Ni3RuSi8 (P4/mmm, #123) | GFN1-xTB (tight binding) | mean atomic volume 15.2 Å³/atom
Y3Hf3CoHg2 (Amm2), -2.4% uniaxial strain along [010] | PBE | calculated electronic band gap 0.00 eV
ZnPbSSe (P3m1, #156) | PET-MAD-S 1.6 (machine-learned potential) | GH 10.01 GPa | Young's modulus (Voigt–Reuss–Hill average) 25.87 GPa | elastic tensor component C11 82.04 GPa | elastic tensor component C12 24.81 GPa | elastic tensor component C13 4.35 GPa | elastic tensor component C33 16.28 GPa
AuCd (Pm-3m), on the lattice of AuZn | r2SCAN | elastic tensor component C44 116.6 GPa | Poisson's ratio (Voigt–Reuss–Hill average) 0.438; vs measured: unstrained AuCd (bcc, ordered, Pm-3m): C44 43.9 GPa (single crystal)
InPS4 (I-4), +2% uniaxial strain along [100] | MACE-MPA-0 (machine-learned potential) | mean atomic volume 25.8 Å³/atom; vs measured: unstrained InPS4 (I-4): volume 23.87 Å³/atom (diffraction)
B2NP (Pmm2, #25) | revPBE+D3(BJ) | calculated electronic band gap 0.58 eV
Co3Cu3Sn2 (R-3m) | MACE-MPA-0 (machine-learned potential) | wavenumber of the lowest-lying optical phonon at the Brillouin zone centre (negative if imaginary) 66.49 cm-1
AlSc2YN4 (I4/mmm, #139), uniaxially strained by +1% along [100] | LAK | hole effective mass mh* harmonically averaged over directions 0.413 m0
Pb6C5 (C2/m, #12), fixed Sn6C5 cell | PBE | calculated electronic band gap 0.00 eV
Ti2HfPb3O9 (Pmm2, #25) | MACE-MPA-0 (machine-learned potential) | mean atomic volume 13.9 Å³/atom
NiTi2HfSi4 (Pm, #6), -3% (010) biaxial strain, out-of-plane dimension fixed | PBEsol | near-Fermi-level density of states (DOS, window half-width ≈ 0.2 eV) 0.482 states/eV per atom | energy relative to the unstrained structure 30.96 meV per atom | mean in-plane stress (negative in compression) -12.17 GPa
FePd (Pm-3m) | SevenNet-0 (machine-learned potential) (remark: not the ground state) | ΔE relative to the CuPt-type structure 50.57 meV per atom
CdSeMoO6, free-standing 2D crystal, biaxially strained in plane by -1.5% | HSE06@PBE | calculated electronic band gap 5.06 eV
IrTaO4 (P21/c, #14) | PBEsol (remark: doubtful: the gap is so narrow that the bands may be inverted) | hole effective mass mh* harmonically averaged over directions 1.008 m0
In2O3 (P-3m1, #164), fixed Y2O3 cell | r2SCAN | average nearest-neighbour interatomic distance 2.260 Å | mean bond length between the In site and its 7 nearest neighbours 2.375 Å
TiHfSi4 (Amm2, #38), uniaxially strained by -0.75% along [100] | PET-OMAD-S (machine-learned potential) | mean atomic volume 14.9 Å³/atom